DFT results

Crystal & Space group & Case & Theory & Result & measured \\
\hline
InAl3Ga2N6 & Cm & +3% biaxial strain in the (001) plane & DFT-PBEsol & calculated smallest valence-to-conduction band gap at the same k-point 1.990 eV & - \\
HfSnS4 & P-3m1 & +1% biaxial strain in the (0001) plane & CAM-B3LYP & calculated smallest valence-to-conduction band gap at the same k-point 5.463 eV & - \\
triclinic double perovskite strontium magnesium molybdate & - & - & DFT-PBEsol & calculated smallest valence-to-conduction band gap at the same k-point 2.285 eV & optical gap 2.7 eV (at room temperature, from the onset of optical absorption) \\
SrPbF4 & R-3m & - & DFT-HSE06 & calculated smallest valence-to-conduction band gap at the same k-point 6.356 eV & - \\
zinc silicon nitride & R3m & - & r²SCAN+rVV10 & calculated smallest valence-to-conduction band gap at the same k-point 1.112 eV & - \\
boron monoselenide & R-3m & +1.6% biaxial strain in the (0001) plane & r²SCAN+D4 & calculated smallest valence-to-conduction band gap at the same k-point 3.041 eV & - \\
MgCd2HgTe4 & P-42m & at 1 GPa & HISS & calculated smallest valence-to-conduction band gap at the same k-point 1.862 eV & - \\
Cd3HgSe4 & R3m & on the lattice of Cd3HgS4 & r²SCAN0 & calculated smallest valence-to-conduction band gap at the same k-point 2.034 eV & - \\
NaYSeTe & R3m & on the lattice of NaBiSeTe & revPBE0 & calculated smallest valence-to-conduction band gap at the same k-point 3.936 eV & - \\
Cs2Cd2SPo2 & C2/m & +3% uniaxial strain along [001] & B1WC & calculated smallest valence-to-conduction band gap at the same k-point 1.765 eV & - \\
KAg2SbSe4 & I-42m & +1% biaxial strain in the (100) plane & DFT-HSE06 & calculated smallest valence-to-conduction band gap at the same k-point 1.847 eV; energy difference ΔE with respect to the unstrained lattice 0.373 meV/atom; ⟨σ∥⟩ (tension positive) 0.222 GPa & - \\
AgIn3Sb2Te2 & P-4m2 & - & r²SCAN0 & calculated smallest valence-to-conduction band gap at the same k-point 1.292 eV & - \\